DFT results

Calculations on V3S4Se2 (P3m1, trigonal) with rVV10 yield a total magnetic moment per atom of 0.24 μ_B/atom. With PBEsol, we obtain for Rb2InScS4 (P2/m, monoclinic) (remark: without LO-TO splitting) an ω_max(Γ) of 300 1/cm. Calculations on wolframite-type indium vanadate with PET-OMat-S (machine-learned potential) yield a total energy with respect to the Cmcm structure of 42.47 meV per atom. Calculations on VSnS2Se2 (P-3m1) (+2% biaxial strain in the (0001) plane) with LDA (VWN) yield a DOS near E_F (about ±0.2 eV) of 0.417 states/eV per atom, a spin polarization near the Fermi level of 75.45 % and a highest spin magnetic moment among all atomic sites of 1.188 Bohr magnetons. Calculations on TaNbCSe2 (C2/m) with r2SCAN+D3(BJ) yield a lattice parameter a of 18.21 Å, a unit-cell parameter b of 3.319 Å, a cell length c of 5.754 Å, a mass density of 8.522 g/cm^3, an average nearest-neighbor distance of 2.384 Å and a β (conventional cell) of 95.97 °. Calculations on Li2CdI4 (Cmmm, orthorhombic) with PBEsol yield a compression modulus of 18 GPa. Calculations on CsRbH2Br4 (I422, tetragonal) (constrained to the CsRbH2Cl4 lattice) with HSE06 yield a calculated band-gap energy of 5.82 eV. With r2SCAN+D3(BJ), we obtain for HfTiS2Se2 (P2/m, monoclinic) a calculated band-gap energy of 0.27 eV. With PET-MAD-S 1.6 (machine-learned potential), we obtain for Nb5W (C2/m, monoclinic) (remark: without LO-TO splitting) an ω_max(Γ) of 199 1/cm. With HSE06, we obtain for TaNbCSn (P-3m1) a calculated band-gap energy of 0.00 eV. Calculations on TaSi2C3 (I-4m2, tetragonal) with PBEsol yield an electron-phonon resistivity at 300 K of 63.1 μΩ·cm. Calculations on LaCoRh (Imma, orthorhombic) with HISS (remark: not the ground state; doubtful) yield a cell volume per atom of 19.0 Å³ per atom. Calculations on Ta2V3W (R-3m) with r²SCAN yield a ρ_0 × λ (∥ c) of 19.92 10⁻¹⁶ Ω m². Calculations on Sn2HfO4 (P4_2/mbc, tetragonal) (constrained to the Sn2TiO4 lattice) with PBEsol yield a minimum optical phonon frequency ω_min at the Γ point (imaginary modes negative) of -27.52 1/cm. With PET-OMAD-S (machine-learned potential), we obtain for Mo6PtRh (Pm-3, cubic) a formation energy from the elements of -0.06 eV atom⁻¹. With TASK, we obtain for In2PbI3Cl3 (P1, triclinic) (remark: doubtful) a directionally averaged hole effective mass (harmonic mean) of 1.813 m0. With LDA, we obtain for Rb2GeF2Cl4 (I4/mmm, tetragonal) (constrained to the Cs2GeF2Cl4 lattice) a calculated band-gap energy of 2.89 eV. Calculations on InGa3Bi4S4 (P1) with HSE06+D3(BJ) yield a m_e* of 0.32 m0. With PBEsol, we obtain for LaCuOS (lanthanum copper oxysulfide) (Cmme, orthorhombic) (remark: without LO-TO splitting) an ω_max(Γ) of 468 1/cm. Calculations on PNO2F6 (Cmmm, orthorhombic) (pressure: 1.5 GPa) with r2SCAN+D3(BJ) yield a calculated E_g (direct) of 3.915 eV. Calculations on VSi (P2_13, cubic) with HSE06 yield a formation energy from the elements of -0.52 eV atom⁻¹. Calculations on Hf2TaMoC4 (I4/mmm, tetragonal) with PBEsol yield a formation energy from the elements of -0.66 eV atom⁻¹. Calculations on Zr2Mo (Fmmm, orthorhombic) with OFR2 yield a DOS near E_F (about ±0.4 eV) of 1.438 states/eV per atom. Calculations on BaCaZnTe3 (Cmcm, orthorhombic) (shear strain of +6.75% between the [001] and [100] directions) with r²SCAN yield an average nearest-neighbor distance of 2.880 Å, a minimum distance from Zn to its nearest neighbors of 2.637 Å and a longest Zn–neighbour distance in the first coordination sphere of 2.774 Å. With r²SCAN, we obtain for Hf2WAl3 (R-3m) (+1.5% uniaxial strain along [0001]) a cell volume per atom of 17.6 Å³ per atom. With r²SCAN, we obtain for CaZn4Se4Te (Imm2, orthorhombic) (shear strain of +4.5% between the [100] and [010] directions) (remark: without LO-TO splitting) an ω_max(Γ) of 278 1/cm. With r²SCAN, we obtain for Ta2Al (Cmcm, orthorhombic) a mass density of 12.52 g/cm^3, an average nearest-neighbor distance of 2.829 Å, a lattice parameter a of 4.026 Å, a unit-cell parameter b of 12.90 Å, a cell length c of 3.973 Å and an average first-shell bond length around the Ta site of 2.985 Å. As measured, Ta2Al (P42/mnm) has a density of 12.774 g/cm³ (X-ray). With LDA, we obtain for Mn (R-3m) (-1% biaxial strain in the (0001) plane) a calculated band-gap energy of 0.00 eV. In experiments on unstrained Mn (P4132), the band gap is 0 eV (a metal, no gap). With HSE06, we obtain for Ga2SSe2 (Cm, monoclinic) a calculated E_g (direct) of 1.738 eV. With HSE06, we obtain for TaNb3Mn2 (Fmm2, orthorhombic) an enthalpy of mixing ΔH_mix from the I4/mcm end members Nb2Mn and Ta2Mn of -2.668 meV per atom, a polycrystalline Poisson's ratio ν (Hill average) of 0.334, a longitudinal acoustic velocity (polycrystalline average) of 4.684 km s⁻¹, a v_t (polycrystal) of 2.337 km s⁻¹ and a Debye temperature from elastic constants of 303.6 K. With PET-MAD-S 1.6 (machine-learned potential), we obtain for KNa3N4Cl2 (Cm, monoclinic) a compression modulus of 24 GPa. Calculations on CoCu5 (P4/mmm, tetragonal) (constrained to the CoPt5 lattice) with PBEsol yield a total magnetic moment per atom of 0.31 μ_B/atom.